First-principles data

CdHgZnS3 [P3m1], (11-20) surface, 6.0 Å film / HSE06@PBE / calculated bandgap energy: 2.55 eV
Ti2N2O [Cmc21], (110) surface, 20.5 Å film / DFT (PBE) / calculated bandgap energy: 2.03 eV
Pb2Si3C5 [C2] / HSE06@PBE / calculated bandgap energy: 2.47 eV
(110) B2 KCl surface [Pm-3m, no. 221], film thickness 10.6 Å / DFT-LDA / calculated bandgap energy: 4.13 eV; vs measured: bulk KCl (phase not stated): band gap = 8.5 eV (77 K)
CdZnSnO4 [Imma] / HSE06@PBE / calculated bandgap energy: 2.06 eV
W3S4Se2 [Cm, no. 8], isolated sheet, 1 monolayer / HSE06 hybrid DFT (remark: doubtful: the step to a band edge, which was taken from another method's bands, may not hold here) / calculated bandgap energy: 2.37 eV
HfNbGe4 [F222, no. 22] / DFT (PBEsol) / calculated bandgap energy: 0.00 eV
InGaAlSb3 [Imm2, no. 44] / AM05 / calculated bandgap energy: 0.32 eV
MgZnCdO3 [Cm] / HSE06@PBE / calculated bandgap energy: 2.45 eV
CsMgBr3 [P63/mmc, no. 194] / r2SCAN meta-GGA / calculated bandgap energy: 4.94 eV
HgSO4 [Pmn21, no. 31], isolated sheet, 2-layer slab / DFT-LDA / calculated bandgap energy: 1.73 eV; vs measured: bulk HgSO4 (Pmn21): band gap = 4.13 eV (298 K, UV-Vis-NIR transmittance)
(11-20) ferroelectric LiNbO3 surface [R3c, no. 161], film thickness 7.8 Å / HSE06@PBE / calculated bandgap energy: 4.94 eV; vs measured: bulk LiNbO3 (R3c): optical gap = 3.78 eV
MoSeTe [Cm, no. 8] / DFT-LDA / calculated bandgap energy: 0.65 eV
(100) Hg3SeTe2 surface [I-4m2, no. 119], film thickness 9.0 Å / r2SCAN meta-GGA / calculated bandgap energy: 0.79 eV
periclase (MgO), (001) surface, film thickness 10.5 Å / DFT (PBE) / calculated bandgap energy: 3.71 eV; vs measured: bulk MgO (cubic, Fm-3m): band gap = 7.5 eV
(001) rutile HfO2 surface, film thickness 6.4 Å / DFT (PBE) (remark: doubtful) / calculated bandgap energy: 4.10 eV; vs measured: bulk HfO2 (phase not stated): band gap = 5.5 eV